We ran optB86b-vdW on lithium metaantimonate (LiSbO₃) in R-3 and found that its V/N is 11 A^3/atom. When LiSbO3 (Pnna) is measured, the volume is 10.78 Å³/atom (diffraction). When V₂CeFrO₇ in R3m is calculated with r2SCAN meta-GGA, the V/N is 21 A^3/atom. We ran r2SCAN+rVV10 on V₃Mn₃Ni₂O₁₂ in P1 and found that its V/N is 10 A^3/atom. We ran r2SCAN meta-GGA on ScB in Pm-3m and found that its V/N is 13 A^3/atom. When LuHBr in R-3m is calculated with DFT (PBE), the V/N is 21 A^3/atom. When Li2SiO3 in Cc is calculated with r2SCAN meta-GGA, the V/N is 10 A^3/atom. In the lab, Li2SiO3 (Cmc21) shows a volume of 9.84 Å³/atom (diffraction). We ran r2SCAN+rVV10 on calcium dibromide (CaBr₂) in R-3m and found that its V/N is 32 A^3/atom. When CaBr2 (Pnnm) is measured, the volume is 32.74 Å³/atom (diffraction). We ran r2SCAN+U on TiMnF₅ in C2/c and found that its V/N is 14 A^3/atom.